First-principles data

Task: estimate the HSE06@PBE result for LuInTa$_{2}$O$_{8}$ (lutetium indium tantalum oxide) (space group P2) (+1.5% biaxial strain in the (001) plane).
Answer: computed band gap 5.4 eV

Task: estimate the PET-OMat-S (machine-learned potential) result for GdAgGe (gadolinium silver germanide) (space group P$\bar{6}$2m) (-0.8% biaxial strain in the (0001) plane).
Answer: volume 21 Å³ per atom
Measurements on unstrained GdAgGe (P-62m) find a volume of 20.92 Å³/atom (diffraction).

Q: What does DFT-PBE give for Fe$_{3}$Co intermetallic (space group P4/mmm)?
A: The formation energy is -0.1 eV per atom.

Task: estimate the SCAN result for Na$_{3}$TlF$_{6}$ (sodium thallium fluoride) (space group Fm$\bar{3}$m) (remark: doubtful).
Answer: hole mass (harmonic mean over directions) 8.282 m_e

Q: What does DFT (LDA) give for rock-salt tin monoselenide (space group Fm$\bar{3}$m) (-1.2% biaxial strain in the (110) plane)?
A: The energy relative to the unstrained cell is 3.102 meV/atom and the mean in-plane stress, positive in tension is -1.417 GPa.

Task: estimate the DFT-PBEsol result for bismuth oxide bromide (space group Pnma) (+2.25% biaxial strain in the (001) plane).
Answer: hole mass (harmonic mean over directions) 1.062 m_e, energy relative to the unstrained cell 5.599 meV/atom and mean in-plane stress, positive in tension 1.750 GPa

Task: estimate the DFT-PBE result for Fe4C (space group Pm-3m) (on the lattice of V4C).
Answer: mean distance to the nearest neighbour 2.149 Å and mean distance from the Fe site to its first shell of neighbours 2.533 Å

Task: estimate the rev-vdW-DF2 result for Pd2GeSi (space group P21) (+1.6% biaxial strain in the (001) plane, other dimensions held).
Answer: computed band gap 0.0 eV

Task: estimate the GFN1-xTB (tight binding) result for Ge$_{2}$SiC (space group P3m1) (at 12 GPa).
Answer: volume 17 Å³ per atom

Task: estimate the vdW-DF-cx result for monoclinic hafnia (space group P2$_{1}$/c) (-3% uniaxial strain along [010]) (remark: doubtful).
Answer: hole mass (harmonic mean over directions) 2.646 m_e

Task: estimate the GW (G0W0 from PBE) result for SiC$_{7}$ (space group P$\bar{4}$3m) (+2% biaxial strain in the (001) plane, other dimensions held).
Answer: computed band gap 3.4 eV

Task: estimate the rSCAN result for CrTiNbN3 (space group P-3m1) (+2.4% uniaxial strain along [0001]).
Answer: computed band gap 0.0 eV

Q: What does hybrid DFT (HSE06) give for K$_{3}$NaFeCl$_{6}$ (potassium sodium iron chloride) (space group R$\bar{3}$m)?
A: The largest spin moment on one atom is 3.654 μB.

Q: What does DFT-PBE give for RbSn$_{2}$PCl$_{6}$ (space group P4/mmm) (remark: doubtful: it includes the strain energy of another functional's geometry)?
A: The formation energy is -0.6 eV per atom.

Task: estimate the PBE+D3(BJ) result for TiSnS$_{4}$ (titanium tin sulfide) (space group P$\bar{3}$m1).
Answer: computed band gap 0.3 eV

Task: estimate the revPBE result for wurtzite copper(I) chloride (-1.6% uniaxial strain along [1-100]).
Answer: lowest optical phonon at the zone centre (negative if imaginary) 27.31 cm⁻¹

Task: estimate the DFT-PBE result for RbHgCl$_{3}$ (rubidium mercury chloride) (space group Pm$\bar{3}$m).
Answer: density of states within about 0.2 eV of the Fermi level 0.078 states/eV per atom, shear modulus (Hill average) 9.45 GPa, Young's modulus (Hill average) 25.54 GPa, elastic constant C11 45.92 GPa, elastic constant C12 20.07 GPa and elastic constant C44 7.65 GPa

Task: estimate the DFT-PBEsol result for B2 RuAl (space group Pm-3m).
Answer: bulk modulus 221 GPa
Experimentally, RuAl (Pm-3m) has a bulk modulus of 208 GPa (polycrystal, experimental column of Table 8).

Q: What does DFT-PBE give for Na3SeS2 (space group P4/mmm)?
A: The density of states within about 0.2 eV of the Fermi level is 0.313 states/eV per atom.

Q: What does Stillinger-Weber (force field) give for wurtzite cadmium selenide (remark: without LO-TO splitting)?
A: The highest zone-center phonon frequency is 260 cm⁻¹.

Q: What does DFT (r2SCAN) give for ordered Sn$_{0.2}$Si$_{0.8}$C (space group I$\bar{4}$m2) (+3.38% shear strain between [110] and [001])?
A: The computed smallest direct gap is 1.546 eV.

Task: estimate the PET-OMat-S (machine-learned potential) result for PbSnSSe (space group Pmm2).
Answer: volume 28 Å³ per atom

Q: What does LAK give for Li$_{2}$Si (lithium silicide) (space group R$\bar{3}$m)?
A: The density of states within about 0.2 eV of the Fermi level is 0.171 states/eV per atom.

Task: estimate the DFT-PBE result for GeInGaS$_{4}$ (space group I$\bar{4}$m2).
Answer: volume 21 Å³ per atom

Q: What does DFT-PBEsol give for nickel(II) oxide (space group P6$_{3}$/mmc)?
A: The largest spin moment on one atom is 1.240 μB.
In experiments on NiO (Fm-3m), the ordered moment is 1.8 μB (for Ni, neutron diffraction).

Task: estimate the DFT-PBE result for ordered Hf$_{0.75}$Zr$_{0.25}$O$_{2}$ (space group I$\bar{4}$2m) (+1% biaxial strain in the (001) plane).
Answer: strain normal to the (001) plane -0.390 %

Q: What does r²SCAN+rVV10 give for Sc2Ge2Te5 (space group P-3m1)?
A: The hole mass (harmonic mean over directions) is 0.616 m_e.

Task: estimate the PBEsol+D3(BJ) result for potassium hexabromoselenate (space group Fm$\bar{3}$m) (+1% uniaxial strain along [110]) (remark: doubtful).
Answer: mean electron effective mass 0.25 electron masses

Q: What does PET-MAD-S 1.6+D3(BJ) (machine-learned potential) give for ordered Cd$_{0.5}$Zn$_{0.5}$S$_{0.5}$Se$_{0.5}$ (space group Cm) (+1.5% biaxial strain in the (010) plane)?
A: The energy relative to the unstrained cell is 3.131 meV/atom and the mean in-plane stress, positive in tension is 1.476 GPa.

Q: What does DFT-PBEsol give for stannite Cu$_{2}$HgGeS$_{4}$ (+2.25% biaxial strain in the (001) plane)?
A: The volume is 20 Å³ per atom.
In experiments on unstrained Cu2HgGeS4 (I-42m), the volume is 19.84 Å³/atom (diffraction).

Task: estimate the DFT-PBEsol result for Cu$_{2}$NiSe$_{3}$ (copper nickel selenide) (space group P$\bar{6}$m2) (at 4.5 GPa).
Answer: computed band gap 0.0 eV

Task: estimate the DFT (LDA) result for ordered Sc$_{0.5}$Ga$_{0.5}$N (space group P4/mmm).
Answer: formation energy -1.2 eV per atom